How well do first-principles methods describe Cs (Im-3m)?

Debye temperature: calculated: PET-MAD-S 1.6 (machine-learned potential) 53.4 K; DFT-r2SCAN 41 K | experiment: 38 K (calorimetric, low-temperature limit); 40.5 K (compiled low-temperature limit); 40 K (low temperature)
Poisson's ratio: calculated: DFT-r2SCAN 0.34; MACE-MPA-0 (machine-learned potential) 0.476; r2SCAN+D4 0.336; r2SCAN+D3 0.336; DFT-PBEsol 0.349; DFT (LDA) 0.332; vdW-DF 0.351; r2SCAN+rVV10 0.336; PET-MAD-S 1.6 (machine-learned potential) 0.229; optB88-vdW 0.383; HSE06+D3 0.334; PBE+D3(BJ) 0.343; DFT-PBE 0.357; PW91 0.359 | experiment: 0.295; 0.3 (bcc)
C12: calculated: HSE06+D3 2.1 GPa; DFT-PBEsol 1.93 GPa; PBE+D3(BJ) 2.06 GPa; DFT-PBE 1.87 GPa; DFT-r2SCAN 1.68 GPa; r2SCAN+rVV10 1.8 GPa; r2SCAN+D3 1.7 GPa; optB88-vdW 2.89 GPa; vdW-DF 6.55 GPa; r2SCAN+D4 1.7 GPa; PW91 1.88 GPa; DFT (LDA) 2.34 GPa; MACE-MPA-0 (machine-learned potential) 30.53 GPa; PET-OMAD-S (machine-learned potential) 8.71 GPa | experiment: 2.09 GPa (bcc, single crystal, 78 K)
Bulk modulus: calculated: revPBE 1.64 GPa; DFT-PBE 1.98 GPa; vdW-DF 7.06 GPa; DFT (LDA) 2.51 GPa; r2SCAN+D4 1.86 GPa; HSE06+D3 2.3 GPa; DFT-PBEsol 2.07 GPa; MACE-MPA-0 (machine-learned potential) 30.78 GPa; DFT-r2SCAN 1.82 GPa; optB88-vdW 3 GPa; RPA, on the r2SCAN structure 2.38 GPa; PW91 1.98 GPa; r2SCAN, Reuss's bound at 300 K 1.52 GPa; PBE+D3(BJ) 2.22 GPa | experiment: 2 GPa (measurement temperature between 1 and 300 K); 2.1 GPa (bcc)
C11: calculated: r2SCAN+D4 2.2 GPa; DFT-PBE 2.19 GPa; DFT-PBEsol 2.35 GPa; PBE+D3(BJ) 2.53 GPa; r2SCAN+rVV10 2.4 GPa; DFT (LDA) 2.86 GPa; PET-OMAD-S (machine-learned potential) -9.24 GPa; MACE-MPA-0 (machine-learned potential) 31.29 GPa; PET-OMat-S (machine-learned potential) -4.89 GPa; DFT-r2SCAN 2.17 GPa; PW91 2.18 GPa; HSE06+D3 2.7 GPa; r2SCAN+D3 2.3 GPa; vdW-DF 8.1 GPa | experiment: 2.6 GPa (bcc, C' extrapolated to 4.2 K from 63-78 K data); 2.47 GPa (bcc); 2.45 GPa (0 K)
Shear modulus: calculated: MACE-MPA-0 (machine-learned potential) 1.52 GPa; HSE06+D3 0.858 GPa; DFT-PBEsol 0.69 GPa; PW91 0.62 GPa; DFT (LDA) 0.91 GPa; r2SCAN+D4 0.686 GPa; DFT-r2SCAN 0.66 GPa; PET-MAD-S 1.6 (machine-learned potential) 1.18 GPa; DFT-PBE 0.62 GPa; PBE+D3(BJ) 0.78 GPa; vdW-DF 2.33 GPa; r2SCAN+D3 0.708 GPa; r2SCAN+rVV10 0.73 GPa; optB88-vdW 0.76 GPa | experiment: 0.65 GPa (bcc); 0.67 GPa (bcc, 298 K, annealed); 0.647 GPa (A2 (bcc)); 0.66 GPa (bcc)
Cohesive energy: calculated: DFT-r2SCAN 0.68 eV/atom; r2SCAN+rVV10 0.78 eV/atom | experiment: 0.81 eV per atom (with the zero-point energy taken out); 18.8 kcal/mol, or 0.815 eV per atom (0 K)
Young's modulus: calculated: HSE06+D3 2.29 GPa; PW91 1.68 GPa; DFT (LDA) 2.42 GPa; r2SCAN+D4 1.83 GPa; DFT-r2SCAN 1.77 GPa; optB88-vdW 2.1 GPa; r2SCAN+D3 1.89 GPa; vdW-DF 6.29 GPa; DFT-PBEsol 1.87 GPa; DFT-PBE 1.69 GPa; PET-MAD-S 1.6 (machine-learned potential) 2.9 GPa; PBE+D3(BJ) 2.08 GPa; MACE-MPA-0 (machine-learned potential) 4.49 GPa; r2SCAN+rVV10 1.95 GPa | experiment: 1.76 GPa (bcc); 1.7 GPa; 1.716 GPa (bcc, 298 K)
Density: calculated: DFT-PBE 1.887 g/cm³; DFT-r2SCAN 1.791 g/cm³; r2SCAN+rVV10 1.88 g/cm³; DFT-PBEsol 2.037 g/cm³ | experiment: 1.9 g/cm³ (at STP); 1.873 g/cm³ (at STP); 1.93 g/cm³ (approximate); 1.87 g/cm³ (bcc, 298 K)
Lattice constant a: calculated: optB88-vdW 5.901 Å; B3LYP 6.291 Å; revPBE 6.373 Å; DFT (LDA) 5.763 Å; rev-vdW-DF2 5.976 Å; vdW-DF3-opt2 5.935 Å; r2SCANh 6.276 Å; PBE0 6.25 Å; r2SCAN0 6.296 Å; DFT-PBEsol 6.006 Å; vdW-DF-cx 6.034 Å; DFT-PBE 6.156 Å; DFT-r2SCAN 6.267 Å; DFT-HSE06 6.233 Å | experiment: 6.067 Å (bcc); 6.14 Å; 6.06 Å (bcc); 6.062 Å (bcc)